Crystal & Symmetry & System & Theory & Remark & Result & experiment \\
\hline
Co4NiAu & P4/mmm & - & HSE06 hybrid DFT & doubtful: the run may have ended in a false, metastable or unconverged electronic or spin state & lowest optical phonon at the zone centre (negative if imaginary) -98.37 cm⁻¹ & - \\
Al5Zn & P-6m2 & - & optB86b-vdW & - & density of states within about 0.2 eV of the Fermi level 0.370 states/eV per atom & - \\
Ti8Mg3Cd & C2/m & - & HSE06 hybrid DFT & doubtful: the average over energy may be far from the value at the Fermi level itself, and can even change the other way & density of states within about 0.4 eV of the Fermi level 0.441 states/eV per atom & - \\
ordered Cd0.4Hg0.6S0.2Te0.8 & Cm & -0.8% uniaxial strain along [010] & Stillinger-Weber (force field) & - & energy relative to the unstrained cell 0.321 meV/atom; uniaxial stress, positive in tension -0.403 GPa & - \\
PbGe7 & I-42m & - & DFT-LDA & - & formation energy 0.07 eV/atom & - \\
AgAuBr2Cl2 & P-1 & - & HSE06+D3(BJ) & - & formation energy -0.44 eV/atom & - \\
CoNiGe2 & Pmc2_1 & - & N12 & doubtful: it relaxed to a cell whose proportions differ from the given one's by over 8% & volume 12.7 Å³/atom & - \\
RuPt & P-6m2 & - & r2SCAN meta-GGA & - & phonon-limited resistivity at 300 K 22.8 μΩ cm & - \\
rock salt TaC & - & +4.5% uniaxial strain along [110] & HSE06 hybrid DFT & - & calculated band gap 0.00 eV & - \\
Ag6N2O6SeS & R3 & - & r2SCAN+rVV10 & doubtful & hole mass (harmonic mean over directions) 2.619 m_e & - \\
Ca2La2O2S3 & C2/m & - & HSE06 hybrid DFT & - & calculated smallest direct gap 3.365 eV & - \\
TiNi4Ga & C2/m & - & BEEF-vdW & - & volume 12.2 Å³/atom & - \\
W2Ru2CN & Imm2 & - & HSE06 hybrid DFT & - & calculated band gap 0.00 eV & - \\
TaAu2Al & P6_3/mmc & - & GGA-PBEsol & without LO-TO splitting & highest zone-center phonon frequency 303 cm-1 & - \\
ZnWO4 & P2/c & +2% uniaxial strain along [010] & r2SCAN meta-GGA & without LO-TO splitting & highest zone-center phonon frequency 898 cm-1 & unstrained ZnWO4 (P2/c): highest zone-centre phonon = 906.9 cm⁻¹ (Raman scattering) \\
Nb2CuC & R-3m & - & SevenNet-0 (machine-learned potential) & without LO-TO splitting & highest zone-center phonon frequency 549 cm-1 & - \\
KAlBiH & P3m1 & - & r2SCAN+D3(BJ) & - & volume 25.7 Å³/atom & - \\
HfPdZn4 & P4/mmm & - & r2SCAN meta-GGA & - & resistivity times mean free path, ρλ (along c) 18.03 10⁻¹⁶ Ω m² & - \\
LiCuGa2Se4 & I-42m & -0.5% uniaxial strain along [100] & r2SCAN meta-GGA & - & energy relative to the unstrained cell 0.074 meV/atom; uniaxial stress, positive in tension -0.214 GPa & - \\
CdI2-type SnSe2 & - & +1.5% uniaxial strain along [11-20] & PET-OMat-S+D3(BJ) (machine-learned potential) & - & lowest optical phonon at the zone centre (negative if imaginary) 124.5 cm⁻¹; mean lattice thermal conductivity at 300 K 5.062 W/(m K); lattice thermal conductivity across the c axis at 300 K 7.002 W/(m K); lattice thermal conductivity along the c axis at 300 K 1.181 W/(m K); mean lattice thermal conductivity at 300 K with a single isotope of each element 5.149 W/(m K) & unstrained SnSe2 (P-3m1): thermal conductivity = 0.9 W/(m K) (single crystal, along c, 300 K, laser flash), thermal conductivity = 6.9 W/(m K) (single crystal, in the basal plane, 300 K, laser flash) \\
ordered Hf1.5Zr0.5Sn & P-4m2 & -1.5% biaxial strain in the (001) plane, other dimensions held & r2SCAN meta-GGA & - & density of states within about 0.2 eV of the Fermi level 0.632 states/eV per atom; energy relative to the unstrained cell 7.024 meV/atom; mean in-plane stress, positive in tension -3.502 GPa & - \\
BeZn4Te5 & R3m & - & GGA-PBEsol & - & elastic Debye temperature 238.8 K & - \\
Cu2SbPS8 & C2 & - & rVV10 & - & hole mass (harmonic mean over directions) 1.262 m_e; shear modulus (Hill average) 7.20 GPa; Young's modulus (Hill average) 19.29 GPa; highest zone-centre vibration of the computed cell 558.6 cm⁻¹; energy of mixing from CuPS4 and CuSbS4 in the P-1 structure -1.539 meV/atom; Poisson's ratio (Hill average) 0.340 & - \\
Mg2Ga2S2Se3 & P-3m1 & - & PET-OMat-S+D3(BJ) (machine-learned potential) & - & bulk modulus 39 GPa & - \\
Sc3As2S & Immm & -3% biaxial strain in the (100) plane, other dimensions held & HSE06 hybrid DFT & without LO-TO splitting & highest zone-center phonon frequency 329 cm-1 & - \\
ordered Cs0.5Rb2.5AuBr2 & C2/m & -1.5% biaxial strain in the (001) plane & HSE06 hybrid DFT & - & calculated band gap 3.77 eV & - \\
Zr5Ta & P-62m & - & GGA-PBEsol & without LO-TO splitting & highest zone-center phonon frequency 199 cm-1 & - \\
Ta4WC2N3 & P3m1 & - & mBEEF & - & volume 10.6 Å³/atom & - \\
ordered In0.2Ga0.8Sb & R3m & +2.4% biaxial strain in the (0001) plane & PBE0 & doubtful & calculated band gap 0.61 eV & - \\
BaGa2Po4 & I422 & - & PET-MAD-S 1.6 (machine-learned potential) & - & bulk modulus 23 GPa & - \\
Cs3TlF4 & R3m & +2% biaxial strain in the (0001) plane & GW (G0W0 from r2SCAN) & - & calculated band gap 6.70 eV & - \\
Pd2AgAl & P4/mmm & - & GGA-PBEsol & without LO-TO splitting & highest zone-center phonon frequency 330 cm-1 & - \\